{"formula": "Nb₄NiP", "sg": "P4/mcc, no. 124", "xc": "r2SCAN", "root mean square Fermi velocity [10⁵ m/s]": 2.64}
{"formula": "Tl₂NiMnO₆", "sg": "P2₁/m, no. 11", "xc": "r2SCAN+U", "net magnetic moment μ [Bohr magnetons per atom]": 0.00}
{"formula": "ZrI2", "sg": "Pmn21", "xc": "r2SCAN+rVV10", "crystal density [g/cc]": 5.94, "E_hull (compound itself excluded from the hull) [meV per atom]": -58, "cohesive energy per atom [eV per atom]": 4.01}
{"formula": "Sm₄O₄Se₃", "sg": "Amm2, no. 38", "xc": "HSE06", "remark": "4f levels left out", "calculated bandgap [eV]": 2.14, "experimental value": "band gap 1.9 eV (diffuse reflectance)"}
{"formula": "Sm₂LuV₃O₁₂", "sg": "I4₁/a, no. 88", "xc": "r2SCAN", "remark": "4f moments left out", "net magnetic moment μ [Bohr magnetons per atom]": 0.00}
{"formula": "IrIn2", "sg": "Fddd", "xc": "r2SCAN", "net magnetic moment μ [Bohr magnetons per atom]": 0.00}
{"formula": "TaO(AsO4)", "sg": "Pnma", "xc": "PBEsol", "static dielectric constant κ": 30.0}
{"formula": "ScMgSn", "sg": "I4/mmm, no. 139", "xc": "r2SCAN", "ρ(300 K) [uOhm cm]": 22.2}
{"formula": "ordered InSb₀.₅P₀.₅", "sg": "R3m, no. 160", "xc": "rev-vdW-DF2", "formation energy [eV per atom]": -0.08}
{"formula": "SrOsSi₃", "sg": "I4mm, no. 107", "xc": "PBEsol", "thermal pressure coefficient at 300 K (PBEsol) [MPa/K]": 3.42}
{"formula": "3R-gallium monoselenide", "xc": "HSE06", "calculated minimum vertical gap between the valence and conduction bands [eV]": 1.85, "experimental value": "band gap 2.0 eV"}
{"formula": "NH₄Cl₃", "sg": "R3m, no. 160", "xc": "optB86b-vdW", "mean atomic volume [A^3/atom]": 13.6}
{"formula": "Ba2HgZnN2", "sg": "I4/mmm", "xc": "r2SCAN", "mean atomic volume [A^3/atom]": 20.6}
{"formula": "Ca₂Pd₃Zn", "sg": "R3̄m, no. 166", "xc": "PBEsol", "mean atomic volume [A^3/atom]": 18.2}
{"formula": "AcTeSe", "sg": "P4/nmm, no. 129", "xc": "r2SCAN+rVV10", "mean atomic volume [A^3/atom]": 30.9}
{"formula": "Fe2GeO4", "sg": "Fd-3m", "xc": "r2SCAN+U", "highest magnetic moment on any atom [μ_B]": 3.48, "net magnetization [T]": 0.00, "min(E_non-FM) − EFM [meV per magnetic atom]": -2, "experimental value": "ordered moment 3 μB (for Fe, give or take 0.1, in a non-coplanar order with six propagation vectors, by neutron diffraction, on a single crystal)"}